orthorhombic ScIn2Al2N5 (scandium indium aluminum nitride) (Imm2), Pb incorporated on the Al sublattice (Pb(Al)), substitution level 1/10 by HSE06 → substitution energy 5.75 eV
hexagonal MgYbGa4 intermetallic (P-6m2), (11-20) face, 8.7 Å thick by HSE12s (remark: doubtful: it includes the strain energy of another functional's geometry) → surface formation energy 0.94 J m-2
HfTa2SnSe8 (P2/m), sheet, 1 layer by r2SCAN+rVV10 → work function 5.30 eV
Sn3PtS6Se2 (P3m1), Sb substituting for Se (next to 3 Pt), 1 in 6 by HSE06+D3(BJ) (remark: doubtful: it includes the strain energy of another functional's geometry) → substitution energy 1.19 eV
CsAgPSe3 (P21/c), neutral Se vacancy (site 3 of 3), 24-atom cell by N12-SX → calculated largest gap near EF 2.744 eV, calculated energy gap between occupied and unoccupied states 2.744 eV [experiment: undoped CsAgPSe3 (P21/c): band gap 2.55 eV (powder, 295 K, diffuse reflectance)]
monoclinic NbSi2C3 (Cm), N incorporated on the C sublattice (N(C)) (next to 2 Nb and 2 Si), substitution level 1/15 by HSE06 → substitution energy -1.99 eV
tetragonal Fr2MoOCl5 (I4mm), (100) face, 7.3 Å thick by r2SCAN → surface formation energy 0.11 J m-2
cubic VIrAl2 intermetallic (Fm-3m), (110) face, 6.4 Å thick by PBEsol → density of states within about 0.2 eV of the Fermi energy 0.839 states/eV per atom, spin polarization near the Fermi level 52.83 %, largest local spin magnetic moment μ_spin 2.101 Bohr magnetons, E_MAE (easy axis > 0) -0.283 meV atom⁻¹, areal magnetocrystalline anisotropy energy density of the film (easy axis positive) -2.109 mJ/m², atomic orbital magnetic moment (most magnetic element) 0.042 Bohr magnetons
hexagonal SrPdP (strontium palladium phosphide) (P63/mmc), (11-20) face, 10.2 Å thick by HSE03 (remark: doubtful: it includes the strain energy of another functional's geometry) → surface formation energy 1.08 J m-2
tetragonal Na3AuO2 (sodium gold oxide) (P42/mnm) by MACE-MPA-0 (machine-learned potential) → volume 18.3 A^3/atom [experiment: volume 17.97 Å³/atom (diffraction)]
orthorhombic Mg8Au3Sn2 intermetallic (Cmmm), (010) face, 6.8 Å thick by PBEsol → density of states within about 0.2 eV of the Fermi energy 0.444 states/eV per atom
tetragonal CsRb3Te2Cl8Br4 (P-4m2) by HSE06 → crystallographic density Dx 3.349 g/cm³, ⟨dNN⟩ 2.852 angstrom, lattice parameter along the a axis 7.602 angstrom, unit cell dimension c 10.71 angstrom, avg. distance from Cs to its 12 NNs 3.823 angstrom, avg. distance from Rb to its 12 NNs 3.789 angstrom